r2SCAN meta-GGA gives ScRhZn2 in Fm-3m a mean atomic volume of 15.1 Å^3/atom.

HSE06+D3 predicts that SnF2 in Fdd2 has a mean atomic volume of 18.3 Å^3/atom. In experiments on SnF2 (P212121), the volume is 18.11 Å³/atom (diffraction).

r2SCAN+rVV10 gives Rb5AuBi2 in C2/m a mean atomic volume of 44.9 Å^3/atom.

r2SCAN meta-GGA predicts that Ti4Ta3N7 in R3 has a mean atomic volume of 10.0 Å^3/atom.

r2SCAN+U predicts that Li2CoCl4 in Fd-3m has a mean atomic volume of 19.8 Å^3/atom.

r2SCAN+rVV10 gives PtGe2I6 in Fdd2 a mean atomic volume of 44.3 Å^3/atom.

r2SCANh predicts that LiLuMo2O8 in P2 has a mean atomic volume of 11.9 Å^3/atom.

DFT (PBE) predicts that TbMg3 in Fm-3m has a mean atomic volume of 24.6 Å^3/atom. When it is measured, the volume is 24.27 Å³/atom (diffraction).

r2SCAN+rVV10 predicts that AgPbTeF in P4/nmm has a mean atomic volume of 22.2 Å^3/atom.

r2SCAN+rVV10 predicts that LuVO3 in Pnma has a mean atomic volume of 10.8 Å^3/atom.

HSE06 hybrid DFT predicts that RbTl2InF6 in R-3 has a mean atomic volume of 20.6 Å^3/atom.

r2SCAN meta-GGA predicts that TiCuGe in P63mc has a mean atomic volume of 14.3 Å^3/atom.

DFT (PBE) predicts that CsNbB2O6 in Pmn21 has a mean atomic volume of 15.4 Å^3/atom. In the lab, it shows a volume of 14.58 Å³/atom (diffraction).

r2SCAN+U predicts that Rb2Fe4O7 in C2/m has a mean atomic volume of 13.2 Å^3/atom.

r2SCAN+U+rVV10 gives Rb3FeCl5 in Cmcm a mean atomic volume of 27.8 Å^3/atom.

HSE06 hybrid DFT gives K2MgH4 in I4/mmm a mean atomic volume of 15.7 Å^3/atom. Experiment gives it a volume of 15.82 Å³/atom (diffraction).

r2SCAN+U gives BaCo2O3(CO3) in P-3 a mean atomic volume of 12.4 Å^3/atom.

r2SCAN+U predicts that NaCdMoF6 in P321 has a mean atomic volume of 14.3 Å^3/atom.

r2SCAN+U gives KRuWO6 in Ima2 a mean atomic volume of 14.8 Å^3/atom.

r2SCAN meta-GGA gives ZrNi3Be2 in P-62m a mean atomic volume of 11.7 Å^3/atom.

r2SCAN+rVV10 gives TlInP2S6 in P-31c a mean atomic volume of 24.1 Å^3/atom.

r2SCAN+rVV10 gives K4Zr3Sn2S10 in P-1 a mean atomic volume of 25.4 Å^3/atom.

r2SCAN meta-GGA predicts that BaInGa in P63mc has a mean atomic volume of 30.4 Å^3/atom.

r2SCAN meta-GGA predicts that NaLaNbMoO6 in P21 has a mean atomic volume of 12.6 Å^3/atom.

r2SCAN meta-GGA predicts that RuIrCu2Zn4 in P4/mmm has a mean atomic volume of 13.0 Å^3/atom.

r2SCAN+U predicts that Lu3InO6 in R3 has a mean atomic volume of 13.4 Å^3/atom.

r2SCAN meta-GGA predicts that Mn6Ni16As7 in Fm-3m has a mean atomic volume of 12.3 Å^3/atom. Measurements on it find a volume of 12.77 Å³/atom (diffraction).

r2SCAN+rVV10 gives EuB2O3F2 in P31m a mean atomic volume of 9.7 Å^3/atom.

r2SCAN meta-GGA predicts that LiCu2O2 in Cmcm has a mean atomic volume of 9.7 Å^3/atom.

DFT (PBE) predicts that WPd8 in I4/mmm has a mean atomic volume of 15.2 Å^3/atom.

r2SCAN meta-GGA gives ErNiSi2 in Cmcm a mean atomic volume of 15.8 Å^3/atom. In experiments on ErNiSi2 (Cmcm), the volume is 15.99 Å³/atom (295 K, diffraction).

r2SCANh predicts that rutile stannic oxide has a mean atomic volume of 11.9 Å^3/atom. When it is measured, the volume is 11.97 Å³/atom (diffraction).